Benchmark for CaAgP (P-62m)

Volume: lab: 19.93 Å³/atom (diffraction) | calculated: MACE-MPA-0+D3(BJ) (machine-learned potential) 19.28 Å³/atom; PET-OMAD-S+D3(BJ) (machine-learned potential) 18.19 Å³/atom; DFT (LDA) 18.63 Å³/atom; AM05 19.15 Å³/atom; PET-MAD-S 1.6+D3(BJ) (machine-learned potential) 19.45 Å³/atom; PET-OMat-S (machine-learned potential) 20.22 Å³/atom; DFT (PBEsol) 19.12 Å³/atom; DFT (PBE) 20.17 Å³/atom; SevenNet-0 (machine-learned potential) 20.27 Å³/atom; r2SCAN+rVV10 19.63 Å³/atom; PET-MAD-S 1.6 (machine-learned potential) 19.95 Å³/atom; DFT (r2SCAN) 19.9 Å³/atom
Lattice constant c: lab: 4.174 Å (powder, Guinier X-ray diffraction); 4.161 Å (hexagonal ordered-Fe2P type, 300 K, powder XRD) | calculated: DFT (PBE) 4.201 Å; DFT (PBEsol) 4.145 Å; DFT (r2SCAN) 4.189 Å
Lattice constant a: lab: 7.045 Å (diffraction); 7.043 Å (hexagonal ordered-Fe2P type, 300 K, powder XRD) | calculated: DFT (r2SCAN) 7.034 Å; DFT (PBEsol) 6.924 Å; DFT (PBE) 7.067 Å